Simulation summary

| Formula | Space group | Case | Theory | Remark | Result | measured |
|---|---|---|---|---|---|---|
| SrGeTi2O6 | P4mm, #99 | - | MACE-MPA-0 (machine-learned potential) | doubtful: it relaxed to a cell whose proportions differ from the given one's by over 8% | elastic stiffness c44 30.43 GPa; Poisson's ratio (Voigt–Reuss–Hill average) 0.263; isotropic aggregate V_P 5.388 km/s; transverse elastic wave velocity in the polycrystal 3.056 km/s; θ_D from elastic constants 418.7 K | - |
| C3Si5 | P3m1, #156 | - | PW91 | doubtful: it includes the strain energy of another functional's geometry | ΔH_f 0.24 eV per atom | - |
| ZrHfSe4 | P-4m2 | - | CHGNet 0.3.0+D3(BJ) (machine-learned potential) | - | volume 22.8 Å3/atom | - |
| Sb2SeTe2 | R3m, #160 | (0001)-plane biaxial strain: +1.6% | PBE+D4 | - | volume 30.4 Å3/atom | unstrained Sb2SeTe2 (R-3m): volume = 30.32 Å³/atom (302 K, diffraction) |